DFT results

DFT-r2SCAN predicts that AuAg2Bi2 (space group Cmce, no. 64) ((100) in-plane biaxial strain of -1.2%) (remark: doubtful) has a density of electronic states g(E) within roughly 0.2 eV on either side of the Fermi level of 0.430 states/eV per atom. DFT-PBEsol predicts that Ba3GeSe4 (space group Pm-3m, no. 221) has an average electron effective mass of 0.18 m_0. DFT-PBEsol gives MgNiTi2O6 (space group R3, no. 146) a maximum spin magnetic moment on a single atom of 1.492 Bohr magnetons. HSE06@PBE predicts that InAl3Sb4 (space group Pmm2) (-2.25% biaxial strain in the (100) plane) has a calculated min. direct gap of 1.360 eV. DFT-PBEsol gives lithium hexafluoromanganate(IV) (Li2MnF6) (space group P-3m1, no. 164) ((0001) in-plane biaxial strain of -2%) a maximum spin magnetic moment on a single atom of 2.712 Bohr magnetons, a strain energy per atom of 3.950 meV atom⁻¹ and an avg. in-plane stress (+ = tension) of -2.470 GPa. DFT-PBE gives ordered NaCl0.75Br0.25 (space group I4/mmm, no. 139) ((100) in-plane biaxial strain of +0.75%) a lattice parameter c of 11.62 Å, a density ρ of 2.370 g/cc, an average nearest-neighbour interatomic distance of 2.856 Å, a d_min(Cl–first shell) of 2.815 Å, a longest Cl bond length in the first coordination shell of 2.914 Å and a strain along the (100) plane normal of -0.367 %. DFT-PBEsol predicts that ordered Sn1.5Ge0.5C (space group P3m1, no. 156) ((0001) in-plane biaxial strain of -2.4%) has an avg. in-plane stress (+ = tension) of -2.553 GPa. DFT-r2SCAN predicts that Zr2TiPtSi4 (space group Pm, no. 6) has a d_min(Pt–first shell) of 2.412 Å and a longest Pt bond length in the first coordination shell of 2.625 Å. PBE+D3(BJ) gives AuTe2I (space group Pmma, no. 51) (+3% biaxial (010) strain at constant perpendicular cell length) a strain energy per atom of 12.68 meV atom⁻¹ and an avg. in-plane stress (+ = tension) of 2.040 GPa. DFT-PBEsol predicts that ScIn2GaO6 (space group R3) (-2% uniaxial strain along [1-100]) has a strain energy per atom of 3.151 meV atom⁻¹ and a σ (uniaxial, tension positive) of -4.195 GPa. DFT-PBEsol predicts that ordered Hf0.8Zr0.2C (space group R-3m, no. 166) ((0001) in-plane biaxial strain of -2.25%) has a strain along the (0001) plane normal of 1.295 %. Experimentally, CrSi2 (P6422) has a volume of 12.02 Å³/atom (diffraction). rSCAN predicts that C40 chromium disilicide has an average volume per atom of 11.7 Å3/atom. SevenNet-0+D3(BJ) (machine-learned potential) predicts that BiSbSeTe2 (space group P21/m) has a ΔE_f of -0.25 eV per atom. PBE+U predicts that Sr3LuFeO6 (space group R-3c, no. 167) has a ΔE_f of -3.04 eV per atom. GFN1-xTB (tight binding) gives GeSn9 (space group R3m) a K_0 of 59 GPa. DFT-PBE predicts that LiSrIn3P4 (space group P-43m) has a hole effective mass m_h* harmonically averaged over directions of 0.201 m_0. DFT (LDA) gives K3Cl2I (space group P-6m2) (at 8 GPa) an average volume per atom of 25.3 Å3/atom. DFT-r2SCAN gives pyrochlore silver tantalate (+2.4% biaxial (110) strain at constant perpendicular cell length) an average nearest-neighbour interatomic distance of 2.128 Å, a d_min(O–first shell) of 1.965 Å and a longest O bond length in the first coordination shell of 2.006 Å. MACE-MPA-0 (machine-learned potential) gives Nb2MoSi6 (space group C222) (-0.75% biaxial strain in the (001) plane) a strain energy per atom of 1.917 meV atom⁻¹ and an avg. in-plane stress (+ = tension) of -2.925 GPa. PW91 gives GeSc2SeTe3 (space group Imm2, no. 44) (uniaxial strain ε = +1.5% along [001]) a calculated bandgap energy of 0.17 eV. DFT-PBE gives ordered Ge0.25Si0.75O2 (space group C2, no. 5) ((001) in-plane biaxial strain of -1.5%) an average volume per atom of 14.9 Å3/atom. HSE06@PBE predicts that an ultrathin sheet of diarsenic triselenide (As2Se3) (fixed As2S3 cell) has an EA of 3.51 eV. DFT-r2SCAN predicts that Li4TiCO6 (space group C2, no. 5) ((001) in-plane biaxial strain of -3%) has a longest O bond length in the first coordination shell of 1.923 Å and a strain along the (001) plane normal of 4.696 %. vdW-DF-cx predicts that ThPb2 (space group P4/nmm, no. 129) has a calculated bandgap energy of 0.00 eV. DFT-PBE predicts that Mg3CdZn4Se8 (space group Pm, no. 6) has a ΔE_f of -0.89 eV per atom. DFT (LDA) predicts that SnGe2Si5 (space group P3m1) has an average volume per atom of 21.5 Å3/atom. DFT-r2SCAN predicts that aurous oxide in the cuprite structure has a ν_H of 0.478, a polycrystalline longitudinal elastic wave velocity v_l of 3.072 km s⁻¹, a polycrystalline shear wave velocity of 0.623 km s⁻¹ and a Debye temperature (elastic) of 81.46 K. DFT-PBEsol gives In3GaP3Sb (space group Pm, no. 6) (under uniaxial strain of +1% in the [010] direction, other dimensions fixed) a strain energy per atom of 0.786 meV atom⁻¹ and a σ (uniaxial, tension positive) of 1.015 GPa. As measured, unstrained GaSe (P63/mmc) has a volume of 24.24 Å³/atom (diffraction). PBE+D3(BJ) predicts that γ-gallium monoselenide (space group R3m, no. 160) ((0001) in-plane biaxial strain of -0.8%) has an average volume per atom of 24.3 Å3/atom. PBE+D3(BJ) predicts that bismuth disulfide (BiS2) (space group C2/m, no. 12) ((001) in-plane biaxial strain of -2%) has a calculated min. direct gap of 1.267 eV. r²SCAN+rVV10 gives PbZnSSe (space group Amm2, no. 38) a density of electronic states g(E) within roughly 0.2 eV on either side of the Fermi level of 0.208 states/eV per atom and a mean magnitude of the group velocity on the Fermi surface of 3.312 10⁵ m/s. DFT (LDA) predicts that NbZr2O6 (space group P-3m1, no. 164) (remark: doubtful: it includes the strain energy of another functional's geometry) has a ΔE_f of -3.43 eV per atom.